Simulation summary

At the DFT-PBEsol level, InAlO3 (Cm) (remark: doubtful: it includes the strain energy of another functional's geometry) shows a formation energy per atom of -2.22 eV per atom.

According to DFT-PBE, Ge9C (R3m) has a lowest q = 0 optical phonon frequency ν_opt (minus sign if imaginary) of 47.06 1/cm.

At the DFT (LDA) level, platinum disulphide (P-3m1) ((0001) plane strained biaxially by +1%) (remark: without LO-TO splitting) shows a highest phonon wavenumber at q = 0 (without LO–TO splitting) of 352 1/cm. In the lab, PtS2 (P-3m1) shows a highest zone-centre phonon of 343 cm⁻¹ (film, Raman).

At the DFT (LDA) level, ScNbP2Br2 (Pm) shows a calculated energy gap of 0.58 eV.

According to PBE+D3(BJ), TaWSe2S2 (P3m1) has a volume of 19.3 Å^3/atom.

At the DFT (LDA) level, NaLiS2 (P63/mmc) shows a volume of 17.9 Å^3/atom.

At the PET-OMat-S (machine-learned potential) level, HfPb4Ge5 (I-4) (remark: without LO-TO splitting) shows a highest phonon wavenumber at q = 0 (without LO–TO splitting) of 205 1/cm.

According to SevenNet-0 (machine-learned potential), TiSi5C6 (P3m1) has a volume of 10.9 Å^3/atom.

According to PET-OMAD-S (machine-learned potential), CdZnAsI (R3m) ((0001) plane strained biaxially by -3%) (remark: without LO-TO splitting) has a highest phonon wavenumber at q = 0 (without LO–TO splitting) of 264 1/cm.

According to MACE-MPA-0 (machine-learned potential), ordered Mg0.8Zn0.2O (I4/mmm) has a bulk elastic modulus of 153 GPa.

According to PBE+D3(BJ), ordered W0.5Mo0.5S2 (P-6m2) (uniaxially strained by -1% along [11-20]) (remark: doubtful) has a conduction-band effective mass of 0.54 m_e.

At the DFT-PBEsol level, a two-dimensional crystal of SnSeTe shows a lowest q = 0 optical phonon frequency ν_opt (minus sign if imaginary) of -57.19 1/cm.

At the DFT-PBEsol level, C14 Laves phase NbFe2 (P63/mmc) (+1.5% shear strain between [0001] and [1-100]) shows a net magnetization of 0.72 Bohr magnetons per atom.

According to vdW-DF-C09, YInN2 (P4/nmm) (+0.8% uniaxial strain along [110]) has a calculated energy gap of 0.63 eV.

According to DFT-r2SCAN, rock-salt LaN (Fm-3m) has a volume of 18.6 Å^3/atom. When it is measured, the volume is 18.50 Å³/atom (diffraction).

According to DFT-PBE, B27 titanium monosilicide (uniaxially strained by -3.6% along [010]) has a maximum first-shell bond length around silicon of 2.812 Å and a mean ε_trans of 1.166 %.

According to mBJ, GaAl5N6 (P3m1) has a calculated minimum direct band gap of 4.243 eV.

According to DFT-PBE, Sc2VCo2Si3 (Cmcm) has a volume of 14.7 Å^3/atom.

At the PBE+U level, NaVCr3O8 (Cm) shows a maximum local spin moment of 2.890 μ_B.

At the HSE06@PBE level, a two-dimensional crystal of SnCdSe2 (uniaxial ε = +1.5% along the shortest lattice translation) shows a calculated energy gap of 1.93 eV.

According to PET-OMAD-S (machine-learned potential), ordered Si0.5Ge0.5 (P3m1) (uniaxially strained by -1% along [1-100]) has a lowest q = 0 optical phonon frequency ν_opt (minus sign if imaginary) of 59.27 1/cm.

At the DFT-r2SCAN level, ordered AlP0.8As0.2 (I-4) shows a static dielectric constant of 9.6.

According to PET-OMat-S (machine-learned potential), CrBr2 (P-3m1) (at 3 GPa) (remark: doubtful: it includes the strain energy of another functional's geometry) has a ΔH relative to C2/m of 23.89 meV/atom.

At the DFT-PBEsol level, high quartz (silicon(IV) oxide) ((0001) plane strained biaxially by -1.5%) shows a calculated minimum direct band gap of 5.680 eV. Experimentally, unstrained SiO2 (P42/mnm) has an optical gap of 8.75 eV (single crystal, 290 K, optical absorption threshold).